Simulation summary

MnCaBaO₄ (I4mm), uniaxial [001] strain of +1.5%, laterally clamped; DFT-HSE06; magnetic moment 0.00 Bohr magnetons per atom
RhCo₂Fe (I4̄m2), fixed FeIr₂Rh cell; DFT-r2SCAN; magnetic moment 2.00 Bohr magnetons per atom
Li2MoF6 (P312), -1.5% biaxial strain in the (0001) plane; DFT-r2SCAN; magnetic moment 0.22 Bohr magnetons per atom
Fe₂CuAuO₄ (P6̄m2), (0001) in-plane biaxial strain of +2.4%; HSE12; magnetic moment 1.25 Bohr magnetons per atom
ZnPt₂Fe (Pmmm), ↑↑↓; DFT-PBEsol; magnetic moment 0.28 Bohr magnetons per atom
TiMnCo4Sn2 (P4/nmm); v2-sregTM; magnetic moment 0.88 Bohr magnetons per atom
MnCo2Ge (Fm-3m), +1% biaxial strain in the (111) plane; DFT-HSE06; magnetic moment 1.47 Bohr magnetons per atom [measured: unstrained MnCo2Ge (Fm-3m): saturation moment per atom 1.278 μB (saturation magnetisation)]
ordered MoIn₀.₅Ga₀.₅O₄ (Imm2), sheared by +1.5% between the [001] and [010] axes; DFT-r2SCAN; magnetic moment 0.17 Bohr magnetons per atom
CoIrLaO₆ (P312); DFT-HSE06; magnetic moment 0.33 Bohr magnetons per atom
Co₂NiTi (P4/mmm); AM05; magnetic moment 0.41 Bohr magnetons per atom
CoTaBaO₆ (P312); DFT (LDA); magnetic moment 0.22 Bohr magnetons per atom
SnCoIrSc (F4̄3m); PBEsol+SOC; magnetic moment 0.26 Bohr magnetons per atom
ZnCoRhTa (F4̄3m); DFT-r2SCAN; magnetic moment 0.25 Bohr magnetons per atom
V₂TaZrO₆ (R3); DFT-PBEsol; magnetic moment 0.38 Bohr magnetons per atom
Ca2Co2Cu (Immm); rMS-RPBEl; magnetic moment 0.40 Bohr magnetons per atom
Bi2FeScO6 (P4/mmm); DFT-PBEsol; magnetic moment 0.19 Bohr magnetons per atom
Tl₅Ti₄Sc (P4/mmm); optB88-vdW; magnetic moment 0.00 Bohr magnetons per atom
Co2PtPd (P4/mmm), spins alternating (100) planes; LDA+SOC; magnetic moment 0.00 Bohr magnetons per atom
Ba2CoPO6 (Fm-3m), spins alternating (111) planes; TASK; magnetic moment 0.00 Bohr magnetons per atom
Pt₄PdCo₂ (I4mm); DFT-r2SCAN; magnetic moment 0.82 Bohr magnetons per atom
Cr₄SrSe₈ (R3̄m), spin-polarized, FM; DFT-PBEsol; magnetic moment 0.78 Bohr magnetons per atom
Ni₁₂Pt₃Mn (P4/mmm); DFT-PBEsol; magnetic moment 0.73 Bohr magnetons per atom
PtRhMnTa (Pmmm), ↑↑↓; DFT (LDA); magnetic moment 0.20 Bohr magnetons per atom
Co₁₃Cr₃ (Amm2); DFT-PBEsol (remark: doubtful); magnetic moment 0.68 Bohr magnetons per atom